Simulation summary

Q: What does HSE06 hybrid DFT give for tetragonal Fe$_{2}$PtPdNi$_{2}$ in P4/mmm?
A: The magnetic moment is 1.53 μB/atom.

Q: What does PBEsol+DMFT give for a thin (100)-oriented layer of HfMn$_{2}$P$_{2}$ (approximately 8 Å thick, indexed in the ordered unit cell, with Cr on the outermost Mn sites)?
A: The maximum PM-phase persistent d-shell moment is 2.483 Bohr magnetons and the largest equal-time local magnetic moment of any d shell is 3.011 Bohr magnetons.

Q: What does DFT (PBEsol) give for a neutral Y-on-Al antisite (12-fold site) in YMn2Al5 in I4/mmm (32-atom cell, from the pure elements)?
A: The formation enthalpy is 1.63 eV.

Task: estimate the r2SCAN meta-GGA result for hexagonal Ti$_{2}$Mn$_{3}$Si in P6$_{3}$/mmc.
Answer: lattice parameter a 4.727 Å and c lattice constant 7.779 Å

Q: What does r2SCAN meta-GGA give for Ag replacing Mg (Ag$_{\mathrm{Mg}}$) in trigonal MgZrSb$_{2}$ in P$\bar{3}$m1 (1/9 substitution)?
A: The density of states within about 0.4 eV of the Fermi energy is 0.296 states/eV per atom.

Task: estimate the HISS result for a two-dimensional (2D) nanosheet of monoclinic TaSn$_{3}$S$_{4}$Se$_{4}$ in Pm (1L).
Answer: computed band gap E$_{g}$ 0.00 eV

Task: estimate the HSE06 hybrid DFT result for a neutral Si vacancy (V$_{\mathrm{Si}}$) (next to 3 Hf, 1 Si and 5 Ta) in monoclinic Hf$_{2}$Ta$_{3}$Si$_{4}$ in P2$_{1}$/c (relative to the pure elements, supercell of 36 atoms) (remark: doubtful: it includes the strain energy of another functional's geometry).
Answer: formation enthalpy 2.63 eV

Task: estimate the DFT-LDA result for a neutral S-on-Pb antisite defect (S$_{\mathrm{Pb}}$) (site 4 of 4) in tetragonal Pb$_{7}$SnS$_{8}$ in P4/mmm (32-site supercell) (remark: doubtful: the cell's symmetry or starting geometry may have kept it from a lower structure).
Answer: net μ$_{spin}$ per cell 0.000 Bohr magnetons and maximum site-projected spin moment 0.000 Bohr magnetons

Q: What does r2SCAN+rVV10+SOC give for a neutral Rh vacancy (V$_{\mathrm{Rh}}$) in monoclinic Rh$_{2}$CuAl$_{8}$ in C2/m (relative to the pure elements, supercell of 33 atoms)?
A: The formation enthalpy is 3.80 eV.

Task: estimate the DFT (PBEsol) result for the (110) surface of MgFeRhPt in F-43m (6.4 Å film).
Answer: surface energy σ 1.73 J/m2

Task: estimate the PET-OMAD-S (machine-learned potential) result for hexagonal Pt$_{2}$Zn$_{4}$AlSi in P$\bar{6}$m2.
Answer: V/N 15.1 Å³ per atom

Q: What does TM give for a thin (110)-oriented layer of K$_{2}$Li$_{2}$SnTe$_{4}$ (approximately 9 Å thick, indexed in the ordered unit cell, with S on the outermost Te sites)?
A: The ionization energy is 5.42 eV.

Task: estimate the HISS result for a (001) film of HfZr2Rh3 (about 15 Å thick (on the ordered crystal's own axes)).
Answer: computed band gap E$_{g}$ 0.00 eV

Q: What does HSE06 hybrid DFT give for the (111) surface of Pd6Ag2B in Fm-3m (4.6 Å film) (remark: doubtful)?
A: The work function φ is 4.89 eV.

Task: estimate the evGW@r2SCAN result for cubic Ba$_{2}$ZrSnO$_{6}$ in Fm$\bar{3}$m.
Answer: computed largest energy gap near the Fermi level 6.494 eV and computed energy of the lowest unoccupied state relative to the highest occupied state 6.494 eV
When BaZr0.5Sn0.5O3 (alloy, Pm-3m) is measured, the band gap is 4.2 eV (UV-vis diffuse reflectance at room temperature).

Task: estimate the r2SCAN+D3(BJ)-ATM result for Re replacing Ge (Re$_{\mathrm{Ge}}$) (site 1 of 3) in triclinic CaGe$_{2}$O$_{5}$ (1/8 substitution).
Answer: net μ$_{spin}$ per cell 3 Bohr magnetons and maximum site-projected spin moment 1.668 Bohr magnetons

Q: What does HSE06+D3(BJ) give for S_Cl (site 1 of 3) in ordered RuCl2.5Br0.5 in Amm2 (1 out of 20)?
A: The density of states within about 0.4 eV of the Fermi energy is 0.305 states/eV per atom.

Task: estimate the HSE06 hybrid DFT result for Ga substituting for Si (site 1 of 2) in Ta2MoSi2C5 in P3m1 (1 in 8) (remark: doubtful: it includes the strain energy of another functional's geometry).
Answer: substitution energy E$_{sub}$ 0.53 eV

Q: What does r2SCAN meta-GGA give for In2Sb4O8BrCl in I4/mmm (remark: doubtful: the cell and its end members may not have kept one structure)?
A: The alloy formation enthalpy from the P4/mmm parent compounds InSb$_{2}$O$_{4}$Br and InSb$_{2}$O$_{4}$Cl is 1.805 meV atom⁻¹.

Task: estimate the HSE06 hybrid DFT result for a neutral Ga vacancy (site 2 of 4) in Ga9NAs8 in P31m (36-atom cell).
Answer: computed energy of the lowest unoccupied state relative to the highest occupied state 0.000 eV

Task: estimate the DFT (PBEsol) result for an orthorhombic BaSn$_{2}$O$_{3}$(001) slab in Imma (15.4-Å-thick slab).
Answer: computed band gap E$_{g}$ 0.91 eV

Q: What does HISS give for a neutral Co vacancy (V$_{\mathrm{Co}}$) (9-fold site) in monoclinic NbCo$_{2}$Te$_{3}$ in P2$_{1}$/m (24-site supercell)?
A: The net μ$_{spin}$ per cell is 9.736 Bohr magnetons and the maximum site-projected spin moment is 1.972 Bohr magnetons.

Task: estimate the r2SCAN meta-GGA result for a hexagonal Ca$_{2}$AgAuAs$_{2}$(11$\bar{2}$0) slab in P$\bar{6}$m2 (8.8-Å-thick slab).
Answer: electron affinity 3.44 eV

Q: What does PET-OMat-S (machine-learned potential) give for Ga replacing In (Ga$_{\mathrm{In}}$) in tetragonal Zr$_{2}$AgIn in I4/mmm (1/8 substitution)?
A: The substitution energy E$_{sub}$ is -0.34 eV.